{"formula": "RuCo7", "sg": "Cmm2", "xc": "PET-OMat-S (machine-learned potential)", "remark": "without LO-TO splitting", "highest phonon wavenumber at q = 0 (without LO–TO splitting) [cm⁻¹]": 275}
{"formula": "GeSiO4", "sg": "Cmmm", "case": "+1% biaxial strain in the (001) plane", "xc": "PBEsol", "remark": "without LO-TO splitting", "highest phonon wavenumber at q = 0 (without LO–TO splitting) [cm⁻¹]": 852}
{"formula": "ordered Sn0.5GeSi1.5N4", "sg": "Pm, no. 6", "case": "ε_biax = -2.4% in the (010) plane", "xc": "PBE", "remark": "without LO-TO splitting", "highest phonon wavenumber at q = 0 (without LO–TO splitting) [cm⁻¹]": 1008}
{"formula": "ordered In0.5Ga0.5Se", "sg": "R3m, no. 160", "xc": "PBE+D3(BJ)", "remark": "without LO-TO splitting", "highest phonon wavenumber at q = 0 (without LO–TO splitting) [cm⁻¹]": 263}
{"formula": "AgAu2N", "sg": "P4/mmm", "case": "+1% biaxial strain in the (001) plane", "xc": "PBE", "remark": "without LO-TO splitting", "highest phonon wavenumber at q = 0 (without LO–TO splitting) [cm⁻¹]": 441}
{"formula": "wurtzite GaN", "sg": "P6_3mc, no. 186", "observed": "highest zone-centre phonon = 692 cm⁻¹ (300 K, inelastic x-ray scattering)", "xc": "LDA", "remark": "without LO-TO splitting", "highest phonon wavenumber at q = 0 (without LO–TO splitting) [cm⁻¹]": 698}
{"formula": "TiS2", "case": "sheet", "xc": "LDA", "remark": "without LO-TO splitting", "highest phonon wavenumber at q = 0 (without LO–TO splitting) [cm⁻¹]": 386}
{"formula": "ordered PbZr0.5Ti0.5O3", "sg": "Pmm2, no. 25", "case": "ε_biax = +0.5% in the (001) plane", "xc": "r2SCAN", "remark": "without LO-TO splitting", "highest phonon wavenumber at q = 0 (without LO–TO splitting) [cm⁻¹]": 721}